compound & space group & method & shear modulus [GPa] & Young's modulus [GPa] & expt. \\
\hline
YMn4Ga4Al4 & I4/mmm & DFT-r2SCAN & 69 & 163 & - \\
CaZn2Te3 & Cc & r2SCAN+rVV10 & 10 & 27 & - \\
Sr3Rh2 & Cmmm & DFT-r2SCAN & 17 & 44 & - \\
Ga2Ge2Se5 & Pna21 & DFT-r2SCAN & 16 & 40 & - \\
LaBi4Fe5O15 & P1 & r2SCAN+U & 55 & 144 & - \\
SrNiN & Pnma & DFT-r2SCAN & 37 & 96 & - \\
TaCoP & Pnma & DFT-r2SCAN & 135 & 346 & - \\
InTa3O9 & P21/m & DFT-r2SCAN & 61 & 157 & - \\
Na5Sn2 & R-3m & r2SCAN+rVV10 & 12 & 31 & - \\
Y2CoAl8 & P4/mmm & DFT-r2SCAN & 75 & 178 & - \\
Ti4SiN3 & P63/mmc & DFT-r2SCAN & 151 & 371 & - \\
BN & F-43m & DFT-r2SCAN & 403 & 901 & shear modulus = 410 GPa (zincblende, ceramic, resonance ultrasound spectroscopy with micromechanics correction), Young's modulus = 900 GPa (cubic, polycrystal, sintered) \\
V3GaC & Cmcm & DFT-r2SCAN & 93 & 240 & - \\
Zr2As3Se & P4mm & DFT-r2SCAN & 64 & 163 & - \\
Y2AgAl3 & Cm & DFT-r2SCAN & 53 & 129 & - \\
As2OS2 & P-1 & r2SCAN+D4 & 14 & 33 & - \\
Sc3TaN4 & Cmmm & DFT-r2SCAN & 187 & 449 & - \\
TiW2Si6 & I4/mmm & DFT-r2SCAN & 175 & 407 & - \\
MoCoB2 & Pnma & DFT-PBEsol & 166 & 424 & - \\
Dy3Se2 & R-3m & r2SCAN+rVV10 & 40 & 100 & - \\
Y2Pt & Pnma & DFT-r2SCAN & 25 & 66 & - \\
Sr3In3Ga2 & Cmcm & DFT-r2SCAN & 28 & 67 & - \\
Rb3Tl3Bi2 & Cmcm & DFT-r2SCAN & 6 & 17 & - \\
Li2NiMn3O8 & R-3m & r2SCAN+U & 73 & 186 & - \\